Calculated properties

## V3O7(OH) (space group No. 11)
r2SCAN+U results
atomic volume: 11.5 A^3/atom

## Hf2ZrN4 (space group Pnma)
HSE06 results
calculated energy gap: 2.00 eV

## K5Na3Ta5Nb3O24 (space group P1)
r²SCAN results
atomic volume: 12.6 A^3/atom

## BaSrPb2O6 (space group Fm-3m), (110) surface
r²SCAN results
remark: perhaps lowered by a distortion
E_surf: 1.14 J/m2

## InHf3N2 (space group P63/mmc)
r²SCAN results
transport spin polarisation Pt (negative for minority spin): 0.00 %
lowest Drude plasma frequency in any crystal direction: 2.77 eV
largest plasma energy ħω_p along any direction: 3.05 eV
ρ0λ: 21.9 10⁻¹⁶ Ω m²
product of bulk resistivity and mean free path along the most favourable axis: 20.6 10⁻¹⁶ Ω m²
resistivity–mean free path product along the least favorable axis: 25.1 10⁻¹⁶ Ω m²

## K2Pd3S4 (space group Fddd)
r2SCAN+rVV10 results
mass density: 4.27 g/cc
formation energy with respect to competing phases: -13 meV atom⁻¹
cohesion energy: 3.87 eV atom⁻¹

## Bi2Se (space group P-3m1)
r2SCAN+D4, with independent particles results
optical constant k of the film at 193 nm: 1.32
refractive index n of the film at 193 nm: 0.76

## Ag2BeSnSe4 (silver beryllium tin selenide) (space group No. 82)
an optimally tuned hybrid (PBE-based, with a spin-orbit correction) results
calculated optimally tuned hybrid-functional separation between the lowest direct gap and the fundamental gap: 0.00 eV

## Pb3Zn3V2TeO14 (space group No. 150)
HSE06 results
formation enthalpy: -1.70 eV atom⁻¹

## AgGeSiP3 (space group No. 9), carriers: holes, per-atom: 0.1
r²SCAN results
r2SCAN Tc for p-type doping of 0.1 holes per atom: 0.0 K
r2SCAN superconducting transition temperature from anisotropic theory with 0.1 holes per atom: 0.1 K
electron-phonon coupling strength calculated with r2SCAN at a hole concentration of 0.1 per atom: 0.31
ω_log (r2SCAN, 0.1 holes/atom): 14.7 meV

## HgSbP (space group No. 5)
r2SCAN+rVV10 results
formation enthalpy: 0.08 eV atom⁻¹

## MgSiO3 (space group P-1)
r²SCAN results
atomic volume: 10.4 A^3/atom
expt.: MgSiO3 (Pbca): volume = 10.43 Å³/atom (diffraction)